Simulation summary

* LaPd₂Ge₂ [I4/mmm, #139], uniaxial strain ε = +3% along [100]: DFT (PBEsol) calculated band gap 0.0 eV [experimental value: unstrained LaPd2Ge2 (I4/mmm): band gap 0 eV (a metal, no gap)]
* CdSnP₂ [R3m, #160], uniaxial strain ε = -0.75% along [0001]: DFT (PBE) calculated band gap 0.0 eV [experimental value: unstrained CdSnP2 (I-42d): band gap 1.14 eV]
* trigonal Se, (10-10) plane strained biaxially by -1.2%: PBE+D3 calculated band gap 0.6 eV [experimental value: unstrained Se (grey (trigonal), P3121): band gap 1.8 eV]
* Mo4Cr4CN7 [P3m1], +2% biaxial strain in the (0001) plane, other dimensions held: DFT (r2SCAN) (remark: doubtful) calculated band gap 0.0 eV